## CGe$_{2}$Sn (No. 160)
GGA-PBEsol results
mean density of states in a window of roughly ±0.2 eV centred on E$_{F}$: 0.077 states/eV per atom
G$_{H}$: 56.29 GPa
Hill-averaged Young's modulus: 139.4 GPa
stiffness matrix element C11: 172.5 GPa
stiffness matrix element C12: 51.52 GPa
stiffness matrix element C13: 36.95 GPa

## 1T-PdSe$_{2}$, at 4 GPa
r2SCAN+rVV10 results
mean atomic volume: 19 Å3/atom
observed: PdSe2 (Pbca) at ambient pressure: volume 21.20 Å³/atom (diffraction)